{"compound": "rhombohedral CrLiGe2O6", "space_group": "#148", "method": "r2SCAN+U", "mass density [g/cm3]": 4.62, "formation energy ΔEcp relative to the most competing phases [meV per atom]": 91}
{"compound": "monoclinic Ga3RbS5", "space_group": "#14", "method": "HSE06", "calculated smallest valence-to-conduction band separation at the same k-point [eV]": 3.96}
{"compound": "triclinic Sn4Ag3KGe3Si3As12", "space_group": "#1", "method": "perturbation theory (r2SCAN)", "ε_inf specified in the AMSET settings": 14.9}
{"compound": "tetragonal Pd5Fe4", "space_group": "#139", "method": "r2SCAN", "mean atomic volume [Å3/atom]": 14}
{"compound": "trigonal In11YN12", "space_group": "#156", "method": "r2SCAN+rVV10", "phonon mean-free-path at a normalised accumulated thermal conductivity of 0.5 at 300 K (Peierls–Boltzmann equation, r²SCAN) [nm]": 122.2, "fractional four-phonon contribution to the inverse lifetime of heat-carrying phonons at 300 K from Boltzmann transport theory at the r2SCAN level [%]": 8.3}
{"compound": "hexagonal BeZr4B7", "space_group": "#191", "system": "(11-22) facet", "method": "r2SCAN", "surface energy γ [J m⁻²]": 3.1}
{"compound": "trigonal Ti5Al2Ga2CaN10", "space_group": "#156", "system": "(01-13) facet", "method": "r2SCAN", "surface energy γ [J m⁻²]": 1.8}
{"compound": "LaBiTc2O10", "space_group": "P1", "system": "gap: HSE06, wavelength: 589, thickness: 500", "method": "r2SCAN with independent particles and HSE06's gap, at long wavelengths", "long-wavelength refractive index (IPA)": 2.17, "independent-particle birefringence Δn in the long-wavelength limit": 0.043}
{"compound": "orthorhombic Ru7Hf4As6", "space_group": "#38", "method": "r2SCAN", "mass density [g/cm3]": 11.23, "formation energy ΔEcp relative to the most competing phases [meV per atom]": 59, "cohesive energy [eV/atom]": 5.76, "total density of states (TDOS) at EF [per eV per atom]": 0.42}
{"compound": "monoclinic ordered CdSbAs0.25P0.75", "space_group": "#5", "system": "temperature: 600, bands: hse06, carriers: electrons, doping: 19", "method": "r2SCAN's bands fitted to HSE06's (with spin-orbit coupling)", "SOC-included HSE06 gap of the input bands [eV]": 0.99}
{"compound": "tetragonal AgO", "space_group": "#84", "measured": "AgO (P21/c): density = 7.483 g/cm³ (298 K)", "method": "r2SCAN", "mass density [g/cm3]": 7.60, "formation energy ΔEcp relative to the most competing phases [meV per atom]": 14, "cohesive energy [eV/atom]": 3.00, "total density of states (TDOS) at EF [per eV per atom]": 0.52}
{"compound": "tetragonal MoNb2Ge2", "space_group": "#127", "method": "r2SCAN", "ω_log (r2SCAN) [meV]": 15.5, "intrinsic London penetration depth calculated with r²SCAN [nm]": 64, "ξ0 (clean limit, r2SCAN) [nm]": 64, "r2SCAN superconducting gap anisotropy on the Fermi surface [%]": 23, "r2SCAN product λ⟨ω²⟩ of EPC constant and mean square phonon frequency [meV²]": 245, "thermodynamic critical magnetic field at 0 K [mT]": 62}
{"compound": "La8Mg2N9", "space_group": "R-3m", "method": "r2SCAN", "magnetic moment [μ_B/atom]": 0.0}
{"compound": "tetragonal CaZrAs2O8", "space_group": "#119", "method": "DD-r2SCANH with spin-orbit coupling", "bandgap difference (lowest direct − fundamental, DD-r2SCANH) [eV]": 0.00}
{"compound": "C1b AgMgAs", "method": "PBEsol", "formation enthalpy [eV/atom]": -0.3}
{"compound": "PbNiO2", "space_group": "C2/c", "method": "r2SCAN+U", "mass density [g/cm3]": 6.92, "formation energy ΔEcp relative to the most competing phases [meV per atom]": 236}
{"compound": "tetragonal CoCdCs2O4", "space_group": "#82", "method": "r2SCAN+U", "maximum local magnetic moment [Bohr magnetons]": 2.99, "saturation magnetic polarisation Js [T]": 0.00, "energy advantage of parallel spin alignment over the best alternative arrangement [meV per magnetic atom]": -24}
{"compound": "tetragonal MgAg2GeTe4", "space_group": "#82", "method": "HSE06+D3", "mean atomic volume [Å3/atom]": 30}
{"compound": "rhombohedral ScGeTe3", "space_group": "#148", "method": "HSE06+D3", "remark": "relaxed again to a c axis 7% shorter than its try's, with a line 67% as strong at 121 cm⁻¹", "HSE06 main Raman peak position in the region above 50 cm⁻¹ [cm-1]": 144}
{"compound": "orthorhombic TaGaO4", "space_group": "#65", "measured": "TaGaO4 (P2/c): band gap = 4.61 eV (powder, diffuse reflectance)", "method": "HSE06", "calculated smallest valence-to-conduction band separation at the same k-point [eV]": 3.63, "calculated band gap in the presence of spin-orbit coupling [eV]": 3.64}
{"compound": "tetragonal GaAuCd2Te4", "space_group": "#121", "method": "r2SCAN+rVV10", "calculated band gap Eg [eV]": 0.4}
{"compound": "MgNiO2", "space_group": "R-3m", "system": "temperature: 300", "method": "Boltzmann equation in r2SCAN+U", "remark": "without scattering by spins", "average lattice thermal conductivity at 300 K (r2SCAN+U) [W/(m K)]": 25.8, "κ_lat along the lowest-conductivity axis (T = 300 K, BTE, r²SCAN+U) [W/(m K)]": 22.67, "ratio of maximum to minimum directional lattice thermal conductivity at 300 K from the Boltzmann transport equation with r2SCAN+U": 1.21}
{"compound": "CuAlS2", "space_group": "Pmc21", "measured": "CuAlS2 (I-42d): band gap = 3.5 eV (optical absorption and thermoreflectance)", "method": "HSE06", "calculated band gap Eg [eV]": 2.9}
{"compound": "hexagonal AlScO3", "space_group": "#194", "method": "a fit to the RPA's screening (on r2SCAN's bands)", "range-separation parameter [Å⁻¹]": 1.46}